Computed values

r²SCAN+rVV10 on rescaled PBEsol geometries run on WSi2 (tungsten disilicide), crystal surface cut parallel to the (3 2 -1) plane, C11b structure, unreconstructed, vicinal to (110), second lowest-energy edge termination in PBEsol at midway chemical potentials, whose least coordinated atom is Si with 5 neighbours, with 1 more Si atom per period than the crystal and its terraces would have (remark: not checked against measurements) finished: E_vac − E_F = 4.8 eV
DFT (PBEsol) run on Rh (rhodium) (space group Fm-3m), (2 2 1) slab, unreconstructed (111) vicinal (remark: not checked against measurements) finished: E_vac − E_F = 4.9 eV; vs lab value: Rh (Fm-3m): work function 4.9 eV (polycrystal, Richardson fit with A = 100, thermionic emission)
DFT (PBEsol) run on Cu (copper) (space group Fm-3m), (2 4 3) slab, unreconstructed (111) vicinal (remark: not checked against measurements) finished: E_vac − E_F = 4.6 eV; vs lab value: Cu (Fm-3m): work function 4.7 eV (approximate value, photoelectric)
rev-vdW-DF2 run on TaSi2 (tantalum disilicide) (space group P6_422), (10-11) slab, outer planes as cut: Si/Si/Si/TaSi at depths of 0.0/0.1/0.7/1.2 Å (remark: not checked against measurements) finished: E_vac − E_F = 5.0 eV; vs lab value: TaSi2 (P6222): work function 4.71 eV (298 K)
RPBE run on 2-ML-thick Re film grown pseudomorphically on Ru(0001) (remark: the added element's arrangement is assumed) finished: E_vac − E_F = 5.0 eV
DFT (PBEsol) run on Mo (molybdenum) (space group Im-3m), (7 5 0) slab, unreconstructed (110) vicinal (remark: not checked against measurements) finished: E_vac − E_F = 4.4 eV; vs lab value: Mo (Im-3m): work function 4.24 eV (average value)
DFT (PBEsol) run on Ti (titanium) (space group P6_3/mmc), (01-16) slab, unreconstructed (0001) vicinal (remark: not checked against measurements) finished: E_vac − E_F = 3.9 eV; vs lab value: Ti (hcp, P63/mmc): work function 4.33 eV
DFT (PBEsol) run on RuAl (ruthenium aluminide) (space group Pm-3m), crystal surface cut parallel to the (6 -1 1) plane, unreconstructed, vicinal to Al-ended (100), lowest-energy edge termination in PBEsol at midway chemical potentials, whose least coordinated atom is Al with 6 neighbours, stoichiometric (remark: not checked against measurements) finished: E_vac − E_F = 3.7 eV
optB88-vdW//rev-vdW-DF2 run on TiSi (titanium monosilicide) (space group Pnma), (2 1 0) slab, outer planes as cut: Ti2/Si2/Si2/Ti2 at depths of 0.0/0.1/1.8/1.9 Å, axes: 6.5 × 3.6 × 5.0 Å (remark: not checked against measurements) finished: E_vac − E_F = 4.1 eV
RPBE//rev-vdW-DF2 run on IrSi (iridium monosilicide) (space group Pnma), (0 1 1) slab, outer planes as cut: Ir2/Si2/Si2/Ir2 at depths of 0.0/0.8/1.9/2.7 Å, axes: 5.6 × 3.3 × 6.3 Å (remark: not checked against measurements) finished: E_vac − E_F = 4.5 eV; vs lab value: IrSi (Pnma): work function 5.08 eV (photoemission in UHV)
LDA on rescaled PBEsol geometries run on NiAl (nickel monoaluminide) (space group Pm-3m), crystal surface cut parallel to the (2 -1 1) plane, unreconstructed, vicinal to Al-ended (100), third lowest-energy edge termination in PBEsol at midway chemical potentials, whose least coordinated atom is Al with 4 neighbours, with 1 more Al atom per period than the crystal and its terraces would have (remark: not checked against measurements) finished: E_vac − E_F = 4.5 eV
optB88-vdW//rev-vdW-DF2 run on Mo5Si3 (pentamolybdenum trisilicide) (space group I4/mcm), (1 0 0) slab, outer planes as cut: Mo2/Mo2Si2/Mo2/Si2 at depths of 0.0/0.7/1.5/2.4 Å, axes: 9.7 × 9.7 × 4.9 Å (remark: not checked against measurements) finished: E_vac − E_F = 4.5 eV